Q: What does DFT-PBEsol give for lacunar spinel GaV4S8 (F-43m, cubic)?
A: The mean atomic volume is 17 Å³ per atom.
Experimentally, it has a volume of 17.34 Å³/atom (diffraction).

Task: estimate the DFT-r2SCAN result for Al2O3 (Amm2, orthorhombic).
Answer: mean atomic volume 12 Å³ per atom
In the lab, Al2O3 (R-3c) shows a volume of 8.47 Å³/atom (diffraction).

Q: What does DFT-r2SCAN give for Sc5Ni2Sb (I4/mcm, tetragonal) (spin-unpolarized)?
A: The mean atomic volume is 20 Å³ per atom.

Q: What does DFT-r2SCAN give for Ca3Ti3Cu4 (Amm2)?
A: The mean atomic volume is 22 Å³ per atom.